Simulation summary

Compound  Symmetry  System  Method  Remark  Result  lab value
Al2InAs2Sb  P3m1  -  DFT (r2SCAN)  -  calculated E_gap 0.16 eV  -
Na2ZnSiO4 (sodium zinc orthosilicate)  Pc  -1.2% biaxial strain in the (001) plane  DFT (PBE)  -  ΔE vs. the undeformed cell 1.059 meV/atom; average in-plane normal stress (+ tensile, − compressive) -0.943 GPa  -
C40 tungsten disilicide  -  +2% biaxial strain in the (11-20) plane  DFT (r2SCAN)  -  cell length a 4.639 Å; cell parameter along the c axis 6.746 Å; calculated density 9.655 g/cm^3; avg. NN distance rNN 2.601 Å; minimum distance from W to its nearest neighbors 2.612 Å; distance from W to its farthest first-shell neighbor 2.726 Å  unstrained WSi2 (CrSi2 type (C40), P6222): density 10.12 g/cm³ (X-ray density); unstrained WSi2 (hexagonal, P6222): a = 4.614, c = 6.414 Å
diamond cubic silicon  -  -  PBE0  -  calculated E_gap 2.02 eV  band gap 1.12 eV (cubic, 298 K)
tetragonal germanium dioxide  -  -  hybrid DFT (HSE06)  -  calculated smallest valence-to-conduction band gap at the same k-point 3.885 eV  optical gap 5.35 eV (rutile, direct-allowed transition)
CrCdSe2  R3m  -1% uniaxial strain along [11-20]  SevenNet-0 (machine-learned potential)  -  average volume per atom 27.1 Å3/atom  -
willemite-II Si3N4  I-43d  -  PET-OMat-S (machine-learned potential)  -  average volume per atom 9.8 Å3/atom  Si3N4 (P63/m): volume 10.39 Å³/atom (150 K, diffraction)
PtMg2  P6_222  -1% biaxial strain in the (10-10) plane  DFT (PBEsol)  -  average volume per atom 18.4 Å3/atom  -
Zn8S7Se  P3m1  at 20 GPa  mBJ  -  electron effective mass 0.51 m₀  -
AuCo3  Pm-3m  -  AM05  -  enthalpy of formation 0.23 eV atom⁻¹  -
rocksalt hafnium carbide  Fm-3m  -  PET-OMat-S (machine-learned potential)  without LO-TO splitting  highest phonon wavenumber at q = 0 (without LO–TO splitting) 368 cm⁻¹  -
Ge2Ga2Te5  P-3m1  -1% biaxial strain in the (0001) plane  DFT (LDA)  -  average volume per atom 25.6 Å3/atom  -
MoSnSe4  P-6m2  +1.5% biaxial strain in the (0001) plane  LDA (VWN)  -  calculated E_gap 0.00 eV  -
CoNi3Si4  R3  +1% uniaxial strain along [0001]  PET-MAD-S 1.6 (machine-learned potential)  -  average volume per atom 11.0 Å3/atom  -
In5GaSbBi5  Pmm2  +1% uniaxial strain along [010]  PBE+D3(BJ)  -  electronic density of states near the Fermi level (within about 0.4 eV) 0.367 states/eV per atom; ΔE vs. the undeformed cell 0.353 meV/atom; σ_uniaxial (tensile > 0) 0.464 GPa  -
OsRu3P8  C2/m  -  PET-OMat-S (machine-learned potential)  -  enthalpy of formation -0.60 eV atom⁻¹  -
TaGaTe4  P2/m  -  DFT (LDA)  -  calculated E_gap 0.00 eV  -
VGaCu4O8  I-4m2  -  HSEsol  -  magnetic moment per atom 0.29 μB per atom  -
SnHfS2Se2  Pm  at 2 GPa  PBE+D3(BJ)  -  cell length a 5.724 Å; lattice parameter b 3.669 Å; cell parameter along the c axis 6.443 Å; calculated density 6.375 g/cm^3; avg. NN distance rNN 2.578 Å; minimum distance from Se to its nearest neighbors 2.668 Å  -
Mg2PBr  P3m1  -  DFT (PBE)  -  elastic tensor component C33 95.90 GPa; elastic tensor component C44 7.95 GPa; Poisson's ratio (Voigt–Reuss–Hill average) 0.325; polycrystalline P-wave velocity 5.053 km s⁻¹; polycrystalline transverse sound velocity 2.575 km s⁻¹; elastic-constant Debye temperature TD 300.4 K  -
Zr4Al2CN  P-3m1  -  rev-vdW-DF2  -  electronic density of states near the Fermi level (within about 0.2 eV) 0.400 states/eV per atom  -
layered hexagonal aluminum nitride  -  -1.5% biaxial strain in the (10-10) plane  DFT (r2SCAN)  -  average volume per atom 9.5 Å3/atom  unstrained AlN (P63mc): volume 10.43 Å³/atom (diffraction)
MgMnRu3O8  P63mc  -  DFT (r2SCAN)  -  maximum site-projected spin moment 4.300 μ_B  -
gray antimony (Sb)  -  -  PBE+D3(BJ)  -  average volume per atom 29.8 Å3/atom  volume 29.96 Å³/atom (4 K, diffraction)
BiAgTeCl2  Cmcm  -  PBEsol+D3(BJ)  -  calculated E_gap 1.48 eV  -
NbTi3O8  P2/m  +3% biaxial strain in the (100) plane  rVV10  doubtful  electronic density of states near the Fermi level (within about 0.4 eV) 0.390 states/eV per atom  -
GeSi2C3  P3m1  -  r2SCAN+rVV10  doubtful: it includes the strain energy of another functional's geometry  enthalpy of formation 0.57 eV atom⁻¹  -
ZnCdTe2  R3m  -  DFT (PBEsol)  -  arithmetic mean of the Voigt and Reuss shear moduli 17.82 GPa; Hill-averaged Young's modulus 47.21 GPa; elastic tensor component C11 71.17 GPa; elastic tensor component C12 31.78 GPa; elastic tensor component C13 29.34 GPa  -
Fe3In2  R-3m  +1% biaxial strain in the (0001) plane  vdW-DF-C09  -  magnetic moment per atom 1.18 μB per atom  -
TaBiTe4  P-6m2  -  LAK  doubtful: it includes the strain energy of another functional's geometry  enthalpy of formation 0.09 eV atom⁻¹  -
Zn5Cd2MgSe8  P3m1  -  DFT (PBE)  -  cell length a 4.143 Å; cell parameter along the c axis 27.34 Å; calculated density 4.934 g/cm^3; avg. NN distance rNN 2.516 Å  -
WGePt  I4mm  -  r2SCAN+rVV10  -  electronic density of states near the Fermi level (within about 0.2 eV) 0.531 states/eV per atom; ⟨vF⟩ 4.344 10⁵ m/s  -